Computed values

compound  symmetry  case  lab value  functional  remark  result
LaScGaN3  I4mm  on the lattice of YScGaN3  -  DFT (PBE)  -  calculated band-gap energy 0.31 eV
orthorhombic SbNbCl4I4  Cmmm, No. 65  -  -  rev-vdW-DF2  -  volume per atom 32.6 Å³/atom
Ta2NbTiSi4  Pmm2  -  -  PET-OMAD-S (machine-learned potential)  without LO-TO splitting  highest-frequency Γ mode without LO–TO splitting 418 cm⁻¹
CaF2-type platinum dialuminide  -  -  -  r2SCAN meta-GGA  -  K0 143 GPa
indium(II) telluride  -  nanosheet  -  DFT (PBE)  -  lowest Γ-point phonon frequency excluding acoustic modes (imaginary reported as negative) 31.09 cm⁻¹
tetragonal Ga2InSb3  I-4m2, No. 119  (100) plane strained biaxially by -1.2%  -  PET-OMAD-S+D3(BJ) (machine-learned potential)  -  strain energy per atom 2.607 meV/atom; mean biaxial stress (tension positive) -1.174 GPa
CuPt-ordered Ga0.5Al0.5As  -  at 1 GPa  -  DFT (PBE)  -  (V − V0)/V0 -1.492 %
bcc aluminium  -  -  Al (Fm-3m): volume 16.41 Å³/atom (diffraction)  r2SCAN meta-GGA  -  volume per atom 16.1 Å³/atom
cubic scandium orthoaluminate  Pm-3m, No. 221  -  -  r2SCAN meta-GGA  -  calculated band-gap energy 1.82 eV
MnZrO3  R-3  -  -  HSE06 hybrid DFT  -  calculated minimum vertical band gap 4.580 eV; maximum local spin moment 4.574 μ_B
GaAlCO  P3m1  -  -  PBE+D3(BJ)  -  volume per atom 12.0 Å³/atom
tetragonal Sn2LaKO6  P4/mmm, No. 123  +1.5% (110) biaxial strain, out-of-plane dimension fixed  -  PET-OMat-S+D3(BJ) (machine-learned potential)  -  strain energy per atom 6.532 meV/atom; mean biaxial stress (tension positive) 4.933 GPa
Ti2Si3C5  R3m  -  -  r2SCAN meta-GGA  -  electronic DOS in a window of about ±0.2 eV centered on the Fermi energy 0.301 states/eV per atom
tetragonal aluminum orthotantalate  I4_1md, No. 109  -  -  SevenNet-0 (machine-learned potential)  -  enthalpy of formation -2.93 eV/atom
rhombohedral V2Ti2HfN5  R3m, No. 160  (0001) plane strained biaxially by +1.6%  -  DFT (PBE)  -  electronic DOS in a window of about ±0.2 eV centered on the Fermi energy 0.643 states/eV per atom; strain energy per atom 6.095 meV/atom; mean biaxial stress (tension positive) 6.079 GPa
orthorhombic NbTiSi4  F222, No. 22  uniaxially strained by +0.75% along [001]  -  DFT (PBEsol)  -  maximum first-shell bond length around niobium 2.789 Å; mean transverse normal strain -0.132 %
diarsenic tritelluride  -  nanosheet, ε_biax = +4.8% in plane  -  DFT (PBE)  -  CBM depth below vacuum 4.75 eV
ferroelectric lithium metatantalate  -  -  -  DFT (PBEsol)  without LO-TO splitting  highest-frequency Γ mode without LO–TO splitting 906 cm⁻¹
spinel Ni2ZnO4  -  (111) plane strained biaxially by -1%  -  CHGNet 0.3.0 (machine-learned potential)  -  volume per atom 10.2 Å³/atom
chromic chloride  -  nanosheet  -  DFT-LDA  -  ionization energy 6.56 eV
FeSi-type cobalt monosilicide  -  -  -  DFT (PBE)  -  volume per atom 10.9 Å³/atom
TiSiC2  P3m1  -  -  DFT (PBEsol)  -  enthalpy of formation -0.12 eV/atom
trigonal magnesium germanium nitride  P3m1, No. 156  -  MgGeN2 (Pna21): band gap 4.28 eV (film, optical transmittance)  GW (G0W0@PBE)  -  calculated minimum vertical band gap 1.300 eV
Nb2S3Se  P3m1  -  -  rev-vdW-DF2  -  volume per atom 20.1 Å³/atom